Calculated properties

crystal, space group, system, functional, remark, result, observed
Sr4SnP, "P4/mmm, No. 123", -, DFT-r2SCAN, -, phonon-limited basal-plane resistivity at 300 K 58.85 μΩ·cm; c-axis electron-phonon resistivity at 300 K 37.21 μΩ·cm; λ 0.191; mean free path l_e of conduction electrons at 300 K 8.467 nm, -
zirconium monoarsenide, "R3m, No. 160", -, DFT-PBEsol, doubtful, phonon-limited basal-plane resistivity at 300 K 36.01 μΩ·cm; c-axis electron-phonon resistivity at 300 K 71.04 μΩ·cm; λ 0.127; mean free path l_e of conduction electrons at 300 K 11.71 nm, "ZrAs (P63/mmc): resistivity 393 μΩ cm (powder, 300 K, four-lead)"
V2PdN, "P6_3/mmc, No. 194", -, DFT-r2SCAN, -, phonon-limited basal-plane resistivity at 300 K 20.24 μΩ·cm; c-axis electron-phonon resistivity at 300 K 23.73 μΩ·cm; λ 0.415; mean free path l_e of conduction electrons at 300 K 4.817 nm, -
Sc3AuIn2Al3, "P-62m, No. 189", -, DFT-r2SCAN, -, phonon-limited basal-plane resistivity at 300 K 40.63 μΩ·cm; c-axis electron-phonon resistivity at 300 K 49.74 μΩ·cm; λ 0.328; mean free path l_e of conduction electrons at 300 K 5.878 nm, -
Ag3In, "P6_3/mmc, No. 194", at the lattice parameters of Pd3In, DFT-PBEsol, -, phonon-limited basal-plane resistivity at 300 K 4.108 μΩ·cm; c-axis electron-phonon resistivity at 300 K 2.928 μΩ·cm; λ 0.209; mean free path l_e of conduction electrons at 300 K 26.84 nm, -
LaNiSn2Ge, "I4mm, No. 107", -, DFT-r2SCAN, -, phonon-limited basal-plane resistivity at 300 K 15.38 μΩ·cm; c-axis electron-phonon resistivity at 300 K 57.24 μΩ·cm; λ 0.270; mean free path l_e of conduction electrons at 300 K 11.95 nm, -
YTaGa, P4/nmm, on the lattice of ScTaGa, DFT-PBEsol, -, phonon-limited basal-plane resistivity at 300 K 28.38 μΩ·cm; c-axis electron-phonon resistivity at 300 K 67.12 μΩ·cm; λ 0.476; mean free path l_e of conduction electrons at 300 K 4.409 nm, -
RuNiCu4, "P4/mmm, No. 123", -, DFT-r2SCAN, -, phonon-limited basal-plane resistivity at 300 K 10.26 μΩ·cm; c-axis electron-phonon resistivity at 300 K 27.62 μΩ·cm; mean free path l_e of conduction electrons at 300 K 9.720 nm, -
Mo4InB2P, P-6m2, -, DFT-r2SCAN, -, phonon-limited basal-plane resistivity at 300 K 23.01 μΩ·cm; c-axis electron-phonon resistivity at 300 K 100.0 μΩ·cm; λ 0.621; mean free path l_e of conduction electrons at 300 K 4.444 nm, -
MgWPd6, "P4/mmm, No. 123", -, DFT-r2SCAN, -, phonon-limited basal-plane resistivity at 300 K 31.16 μΩ·cm; c-axis electron-phonon resistivity at 300 K 73.63 μΩ·cm; λ 0.195; mean free path l_e of conduction electrons at 300 K 11.28 nm, -
Cu3Al, P63/mmc, -, DFT-r2SCAN, -, phonon-limited basal-plane resistivity at 300 K 5.041 μΩ·cm; c-axis electron-phonon resistivity at 300 K 3.357 μΩ·cm; λ 0.270; mean free path l_e of conduction electrons at 300 K 19.90 nm, -
Sc2S, P4/nmm, -, DFT-r2SCAN, -, phonon-limited basal-plane resistivity at 300 K 64.70 μΩ·cm; c-axis electron-phonon resistivity at 300 K 65.37 μΩ·cm; λ 0.374; mean free path l_e of conduction electrons at 300 K 3.957 nm, -
HfIr2Cu, I4/mmm, on the lattice of TaIr2Cu, DFT-PBEsol, -, phonon-limited basal-plane resistivity at 300 K 17.43 μΩ·cm; c-axis electron-phonon resistivity at 300 K 20.07 μΩ·cm; λ 0.460; mean free path l_e of conduction electrons at 300 K 6.466 nm, -
ScSb, P63/mmc, at 0.5 GPa, DFT-r2SCAN, -, phonon-limited basal-plane resistivity at 300 K 18.80 μΩ·cm; c-axis electron-phonon resistivity at 300 K 30.46 μΩ·cm; λ 0.084; mean free path l_e of conduction electrons at 300 K 27.51 nm, -
AlB2-type MgB2, P6/mmm, -, DFT-r2SCAN, -, phonon-limited basal-plane resistivity at 300 K 6.619 μΩ·cm; c-axis electron-phonon resistivity at 300 K 6.137 μΩ·cm; λ 0.678; mean free path l_e of conduction electrons at 300 K 18.32 nm, "resistivity 16 μΩ cm (single crystal, 270 K, approximate), resistivity 9.6 μΩ cm (polycrystal, 300 K), electron–phonon coupling constant 0.9 (by McMillan's formula, from measured Tc and average phonon energy, mu* = 0.1 assumed)"
La2Ni2GeAs, "P-6m2, No. 187", -, DFT-r2SCAN, -, phonon-limited basal-plane resistivity at 300 K 32.53 μΩ·cm; c-axis electron-phonon resistivity at 300 K 625.2 μΩ·cm; λ 0.340; mean free path l_e of conduction electrons at 300 K 5.510 nm, -
AgCu2Pt, "I-4m2, No. 119", -, DFT-r2SCAN, -, phonon-limited basal-plane resistivity at 300 K 3.433 μΩ·cm; c-axis electron-phonon resistivity at 300 K 3.556 μΩ·cm; λ 0.140; mean free path l_e of conduction electrons at 300 K 29.15 nm, -
B1 zirconium nitride, -, under uniaxial strain of +1.2% in the [001] direction, DFT-r2SCAN, -, phonon-limited basal-plane resistivity at 300 K 14.31 μΩ·cm; c-axis electron-phonon resistivity at 300 K 16.71 μΩ·cm; λ 0.864; mean free path l_e of conduction electrons at 300 K 4.598 nm, "unstrained ZrN (Fm-3m): electron–phonon coupling constant 0.627 (by McMillan's formula from the critical temperature); unstrained ZrN (fcc, Fm-3m): resistivity 21 μΩ cm"
delafossite CoPdO2, R-3m, -, DFT-PBEsol, -, phonon-limited basal-plane resistivity at 300 K 3.008 μΩ·cm; c-axis electron-phonon resistivity at 300 K 444.4 μΩ·cm; λ 0.053; mean free path l_e of conduction electrons at 300 K 47.92 nm, "resistivity 3.65 μΩ cm (in the basal plane, 300 K, four top contacts), resistivity 1070 μΩ cm (single crystal, along c, 300 K)"
RhNiCu6, "P4/mmm, No. 123", -, DFT-r2SCAN, -, phonon-limited basal-plane resistivity at 300 K 7.730 μΩ·cm; c-axis electron-phonon resistivity at 300 K 7.040 μΩ·cm; λ 0.181; mean free path l_e of conduction electrons at 300 K 13.73 nm, -
Ta2W3Ti2, "R-3m, No. 166", at the lattice parameters of Ta2W3Mo2, DFT-r2SCAN, -, phonon-limited basal-plane resistivity at 300 K 33.94 μΩ·cm; c-axis electron-phonon resistivity at 300 K 34.13 μΩ·cm; λ 0.998; mean free path l_e of conduction electrons at 300 K 2.492 nm, -
TaW5Nb2, "I4/mmm, No. 139", -, DFT-r2SCAN, -, phonon-limited basal-plane resistivity at 300 K 4.024 μΩ·cm; c-axis electron-phonon resistivity at 300 K 4.046 μΩ·cm; λ 0.204; mean free path l_e of conduction electrons at 300 K 22.22 nm, -
Sc3PdAg2, P4/mmm, -, DFT-r2SCAN, -, phonon-limited basal-plane resistivity at 300 K 19.25 μΩ·cm; c-axis electron-phonon resistivity at 300 K 26.10 μΩ·cm; λ 0.429; mean free path l_e of conduction electrons at 300 K 4.936 nm, -
Ga3AlN3P, "P3m1, No. 156", -, DFT-PBEsol, doubtful, phonon-limited basal-plane resistivity at 300 K 28.50 μΩ·cm; c-axis electron-phonon resistivity at 300 K 36.66 μΩ·cm; λ 0.166; mean free path l_e of conduction electrons at 300 K 37.05 nm, -